V₅Mn₆Si (Cmmm, no. 65) by GGA-PBEsol => lattice constant a 3.995 Å, lattice constant b 11.99 Å, lattice constant c 5.651 Å, density 7.516 g/cm³, mean distance to the nearest neighbour 2.430 Å, shortest distance between two atoms 2.418 Å
arsenic(III) oxide (C2, no. 5) by rVV10 => volume 17.3 Å³ per atom; vs experimental value: As2O3 (P21/c): volume 16.34 Å³/atom (298 K, diffraction)
rock-salt SnSe (Fm-3m) by MACE-MPA-0 (machine-learned potential) => formation energy -0.44 eV per atom; vs experimental value: SnSe (Pnma): formation enthalpy -88.6 kJ/mol
RbErO₂ (R3̄m, no. 166), (112̄0)-oriented surface, 5.2 Å film by r²SCAN => electron affinity 1.43 eV